Calculated properties

With AM05, we obtain for TaNbP4 [Cm] a volume of 15.5 Å³/atom.

With PBEsol, we obtain for LiBe2BO3F2 [R32] (remark: doubtful) a volume of 9.3 Å³/atom.

Calculations on CsCl-type RuZr with PBE yield a volume of 17.5 Å³/atom. Measurements on it find a volume of 17.21 Å³/atom (diffraction).

With PET-OMat-S (machine-learned potential), we obtain for Nb3Mn8Al [P3m1] (-1% biaxial strain in the (0001) plane) a volume of 12.8 Å³/atom.